DFT results

According to PET-OMAD-S (machine-learned potential), PtCuSn2 (space group P-3m1) (remark: without LO-TO splitting) has an ω_max(Γ) of 229 1/cm. According to BLYP, Na4Mg4SbP3 (space group Cm) (remark: doubtful) has a hole effective mass (harmonic mean over directions) of 0.291 m_0. According to LDA, a (11-20) slab of NaSbSeTe (space group R3m) (10.6 Å thin film) has an ionization potential of 4.84 eV. According to r²SCAN+D3(BJ), vulcanite copper(II) telluride has an electronic DOS in a window of about ±0.4 eV centered on the Fermi energy of 0.348 states/eV per atom. According to vdW-DF2, ordered Sc0.5Al0.5N (space group P4/mmm) has a B_0 of 182 GPa. According to HSEsol, an In-for-Ca substitution (InCa) in fluorite calcium fluoride (1 out of 8) has a theoretical largest gap near E_F of 5.228 eV and a theoretical HOMO-LUMO gap of 1.198 eV. When undoped CaF2 (Fm-3m) is measured, the band gap is 12.0 eV. At the PBE level, the (11-20) surface of CrNbC2 (space group P-6m2) (5.8 Å film) (remark: doubtful) shows a mean distance to the closest neighbouring atom of 1.973 angstrom, a film thickness t from the outermost nuclear positions of 4.446 angstrom and a minimum interatomic distance of 1.872 angstrom. At the PBE level, In2GaAl3P6 (space group Cm) shows a unit-cell parameter a of 6.924 angstrom, a lattice parameter b of 12.00 angstrom and a c of 6.919 angstrom.